DFT results

According to LDA, InGa3P2Sb2 (space group C2) has an average volume per atom of 24.7 Å3/atom.

At the r2SCAN level, MgCeSn (space group I4/mmm) shows an elastic modulus C13 of 19.85 GPa, an elastic modulus C33 of 116.0 GPa, an elastic modulus C44 of 28.46 GPa, a largest atomic spin magnetic moment of 0.973 μB, a Poisson's ratio (Voigt–Reuss–Hill average) of 0.210 and a longitudinal acoustic velocity (polycrystalline average) of 4.267 km/s. Measurements on MgCeSn (Pnma) find an ordered moment of 1.45 μB (for Ce, 2 K, neutron powder diffraction).

At the PET-OMAD-S (machine-learned potential) level, Na2ZnGeCl6 (space group R3) (remark: without LO-TO splitting) shows an ω_max(Γ) of 339 cm^-1.

At the optB88-vdW level, AlSiSe (space group R-3m) shows an average volume per atom of 23.8 Å3/atom.

At the LDA level, MgHg3S4 (space group P-43m) shows an E_form of -0.59 eV/atom.

According to PET-OMat-S (machine-learned potential), Cd3ZnS3Te (space group P3m1) (+1.5% equibiaxial strain in (0001)) (remark: without LO-TO splitting) has an ω_max(Γ) of 298 cm^-1.

At the rVV10 level, HfTe2Se (space group P2_1/m) shows an average volume per atom of 27.8 Å3/atom.

According to vdW-DF-C09, Sc3Pt2In (space group P4/mmm) has a density of states N(E) averaged over approximately E_F ± 0.2 eV of 0.692 states/eV per atom.

At the vdW-DF3-opt1 level, Pb7S2SeTe4 (space group R3m) shows an average volume per atom of 30.7 Å3/atom.

At the PBEsol level, Ag2BiAsO6 (space group C2) (uniaxial [100] strain of -1.2%) shows a lowest zone-centre optic mode frequency (negative when imaginary) of 67.55 cm^-1.

At the r2SCAN level, Ba2SrIn2O6 (space group C2/m) shows a lowest zone-centre optic mode frequency (negative when imaginary) of -90.91 cm^-1.

According to SG4, Ga3AlPN3 (space group Pm) (remark: without LO-TO splitting) has an ω_max(Γ) of 626 cm^-1.